Calculated properties

## chalcostibite CuSbS2, -0.8% biaxial strain in the (001) plane
PET-OMat-S+D3(BJ) (machine-learned potential) results
atomic volume: 19.9 Å³ per atom
lab value: unstrained CuSbS2 (Pnma): volume = 20.70 Å³/atom (diffraction)

## Rb2KAu3Sb2 (R-3m), at 2 GPa
CHGNet 0.3.0 (machine-learned potential) results
atomic volume: 30.3 Å³ per atom

## Co2RuSi2 (#139)
mBEEF results
atomic volume: 11.8 Å³ per atom

## ordered Sn0.125Ge0.125Si0.75 (#25), at 4 GPa
DFT-LDA results
atomic volume: 20.8 Å³ per atom

## Pd2In3 (P-3m1), -1.6% biaxial strain in the (0001) plane
HSE03 results
atomic volume: 19.8 Å³ per atom

## RbCdYBr5Cl (#1), +1% uniaxial strain along [001]
MACE-MPA-0 (machine-learned potential) results
atomic volume: 40.2 Å³ per atom

## pyrite-type CoPS
PET-OMat-S+D3(BJ) (machine-learned potential) results
atomic volume: 12.7 Å³ per atom

## Nb2CuAl (#139)
DFT (PBEsol) results
atomic volume: 15.4 Å³ per atom

## Ag4SiGeTe6 (Cm)
HSE06 hybrid DFT results
atomic volume: 31.1 Å³ per atom

## VNbC (R3m)
PET-OMAD-S (machine-learned potential) results
atomic volume: 12.4 Å³ per atom

## TaSe2H (R3m)
r²SCAN+rVV10 results
atomic volume: 17.1 Å³ per atom

## ordered LaCu2Zn0.5Hg1.5 (#21)
PET-OMat-S (machine-learned potential) results
atomic volume: 20.8 Å³ per atom

## LaTiPd2Zn (#119)
DFT (PBEsol) results
atomic volume: 19.2 Å³ per atom

## CoGe (Pnma)
r²SCAN-L results
atomic volume: 13.1 Å³ per atom

## δ1-MoN
PET-OMat-S (machine-learned potential) results
atomic volume: 10.2 Å³ per atom
lab value: MoN (P63mc): volume = 10.01 Å³/atom (diffraction)

## Li2PbGeTe2SSe (#8)
HSE06 hybrid DFT results
atomic volume: 26.9 Å³ per atom

## Ca2LaN2 (#12)
PET-OMat-S (machine-learned potential) results
atomic volume: 22.5 Å³ per atom

## BeMn3Te4 (#156)
SevenNet-0 (machine-learned potential) results
remark: not the ground state
atomic volume: 29.9 Å³ per atom

## BeZn3Te4 (#121), +1% biaxial strain in the (001) plane
r2SCAN meta-GGA results
atomic volume: 27.2 Å³ per atom

## CsK2InCl6 (R3), +1% biaxial strain in the (0001) plane
DFT (PBEsol) results
atomic volume: 34.0 Å³ per atom

## ZrMoSe3Te (#156)
DFT-LDA results
atomic volume: 22.6 Å³ per atom

## rutile SnO2 (#136)
r²SCAN0 results
atomic volume: 11.8 Å³ per atom
lab value: volume = 11.91 Å³/atom (diffraction)

## Cs2KIrO6 (Fm-3m)
DFT (PBEsol) results
atomic volume: 17.8 Å³ per atom

## SrCo2Ge2 (Fmmm)
r2SCAN meta-GGA results
atomic volume: 17.5 Å³ per atom

## CaLu2AlO (#123)
AM05 results
atomic volume: 19.7 Å³ per atom

## Ga3BN3P (#156)
PET-OMat-S (machine-learned potential) results
atomic volume: 11.9 Å³ per atom

## AgSO4 (P-1), +1.5% biaxial strain in the (010) plane
WC results
atomic volume: 13.7 Å³ per atom

## Cr2MoMn (#166)
MACE-MPA-0 (machine-learned potential) results
atomic volume: 13.0 Å³ per atom

## TiCo3B (Pm-3m)
HISS results
atomic volume: 10.1 Å³ per atom

## RuTi2 (#139)
DFT (PBEsol) results
remark: doubtful: it relaxed to a cell whose proportions differ from the given one's by over 8%
atomic volume: 14.8 Å³ per atom

## ThCr2Si2-type BaRh2As2
SevenNet-l3i5 (machine-learned potential) results
atomic volume: 22.0 Å³ per atom

## ZrTiSnS6 (#156)
r²SCAN+rVV10 results
atomic volume: 21.7 Å³ per atom